First-principles data

Within rVV10, In6AsPSb4 (P3m1) (1 + 1 superlattice) (remark: doubtful: it includes the strain energy of another functional's geometry) is found to have a formation energy from the elements of -0.08 eV atom⁻¹.
Within PBE+D3(BJ), a sheet of CuAl2S4 (two layers, turned 180°, S over S) (remark: doubtful) is found to have a WF of 6.60 eV.
Within DFT-PBEsol, AlN is found to have an average volume per atom of 10.5 Å³/atom. Measurements on it find a volume of 10.43 Å³/atom (diffraction).
A sheet of WSeTe (two layers, turned 180°, Te over W) was studied in PW91 (remark: doubtful), where its E_vac − E_VBM equals 5.26 eV.
Cu3TeSe (Pm) (2 + 2 superlattice) was studied in PET-OMat-S (machine-learned potential), where its average volume per atom equals 18.4 Å³/atom.
Within DFT (LDA), A15 Mo3Si is found to have a DOS within ~0.4 eV of EF of 0.441 states/eV per atom.
wurtzite InAs (P63mc) was studied in DFT-PBE, where its density equals 5.314 g/cc, its mean distance to the closest neighbouring atom equals 2.678 Å, its a equals 4.368 Å, its c equals 7.176 Å and its mean As–neighbor distance (4 nearest neighbors) equals 2.680 Å. Measurements on InAs (P63mc) find a = 4.274 Å (wurtzite). Measurements on InAs (phase not stated) find a density of 5.67 g/cm³ (single crystal, 4 K).
NiPtSiGe (Pm) (1 + 1 superlattice) was studied in DFT (LDA), where its average volume per atom equals 13.8 Å³/atom.
Within DFT (LDA), a sheet of MoS2 (two layers, turned 180°, S over a hollow) is found to have an electron affinity of 4.26 eV.
Pb4TeSSe2 (P4mm) (1 + 1 superlattice) was studied in SevenNet-l3i5 (machine-learned potential), where its average volume per atom equals 31.1 Å³/atom.
Within DFT-PBEsol, ScLuLa6 (Pmm2) (2 + 2 superlattice) is found to have a computed E_gap of 0.00 eV.
Within DFT (LDA), TaWGeSi3 (Cm) (remark: doubtful: it includes the strain energy of another functional's geometry) is found to have a formation energy from the elements of -0.37 eV atom⁻¹.
Within DFT-PBEsol, Zr2GeSiO8 (Pm) is found to have a formation energy from the elements of -2.75 eV atom⁻¹.
Within PBE+D3(BJ), SnGeS2Se2 (P3m1) (2 + 2 superlattice) is found to have a c44 of 10.59 GPa and a Poisson's ratio (Voigt–Reuss–Hill average) of 0.260.
MoTeSe (R3m) was studied in LAK, where its CBM effective mass equals 0.50 m0.
Within DFT-PBE, Cd3Zn3S2Se2Te2 (Pc) (2 + 2 superlattice) is found to have an average volume per atom of 27.1 Å³/atom.
Within DFT-PBE, CoFe2Mn (Pmmm) is found to have a formation energy from the elements of 0.03 eV atom⁻¹.
Within SCAN, a sheet of PtSe2 (two layers, turned 180°, Se over a deeper Se) is found to have a computed minimum direct energy gap of 1.291 eV.
Pt2SrBaP2 (P-3m1) was studied in DFT-PBEsol, where its DOS within ~0.4 eV of EF equals 0.491 states/eV per atom.
Within DFT-r2SCAN, a sheet of WSe2 (two layers, parallel, Se over Se) is found to have an E_vac − E_VBM of 5.27 eV.
Within DFT-PBE, Zn2SrN2 (P-3m1) is found to have a formation energy from the elements of -0.27 eV atom⁻¹.
Within PBEsol+D3(BJ), a sheet of InGaSe2 (two layers, parallel, Se over Ga) (remark: doubtful) is found to have an electron affinity of 4.29 eV.
TlScSeS (P2/m) (1 + 1 superlattice) was studied in DFT-PBE, where its computed E_gap equals 0.52 eV.
Zr4C2SeS (P-6m2) (1 + 1 superlattice) was studied in DFT-r2SCAN, where its DOS within ~0.4 eV of EF equals 0.235 states/eV per atom.